Computed values

[DFT (PBEsol)] InGa₂AlP₄ (space group Cm), (010) slab, 9.8 Å slab: surface formation energy = 0.7 J/m^2
[DFT-LDA] ditantalum silicide (space group Ibam), Ge dopant on a Si site, doped at 1 in 8, biaxially strained by -1% in the (100) plane: unit-cell parameter a = 6.032 Å, lattice parameter b = 6.171 Å, c = 4.959 Å, ⟨d⟩ from the doped site to its 10 NNs = 2.600 Å, atomic volume change ΔΩ/Ω_0 = 0.302 %
[r2SCAN+rVV10] β1-divanadium hydride, Bi dopant on a vanadium site, 1 of 24 replaced: energy of substitution = 1.1 eV
[DFT (PBE)] Rb₄MoSe₃S (space group R3m): directionally averaged hole effective mass (harmonic mean) = 2.327 m0, maximum local spin moment = 1.433 μ_B, mixing energy relative to Rb₄MoS₄ and Rb₄MoSe₄ in the P-43m structure = -0.129 meV atom⁻¹
[SevenNet-0 (machine-learned potential)] YScN2 (space group P3m1): bulk modulus B = 181 GPa
[HSE06 hybrid DFT] MgSiN2 (space group P3m1), C substituting for N (4-fold site), 1 in 18 (remark: doubtful): theoretical widest band gap in the vicinity of the Fermi level = 0.898 eV; vs measured: undoped MgSiN2 (wurtzite-type superstructure, orthorhombic, Pna21): band gap = 5.6 eV (powder, X-ray absorption and emission spectroscopy)
[LAK] TaW₃Ge₄Si₄ (space group Cm): N(E) within ~0.4 eV of E_F = 0.209 states/eV per atom
[PET-OMAD-S (machine-learned potential)] Ta₂WCN₂ (space group Amm2): min. optical phonon freq. at Γ (imag. as negative) = 157.9 cm-1
[DFT (PBEsol)] PtNiGe₂ (space group Pmc2₁): average volume per atom = 15 Å³ per atom
[DFT (PBE)] zirconium nitride fluoride (space group F-43m), (110) slab, 9.1 Å slab: electron affinity = 1.9 eV
[r2SCAN meta-GGA] CdBe3S3Se (space group P3m1): theoretical widest band gap in the vicinity of the Fermi level = 2.583 eV, theoretical energy gap between occupied and unoccupied states = 2.583 eV
[DFT-LDA] SnSSe (space group Imma), (110) slab, 10.6 Å slab: theoretical lowest direct bandgap = 0.487 eV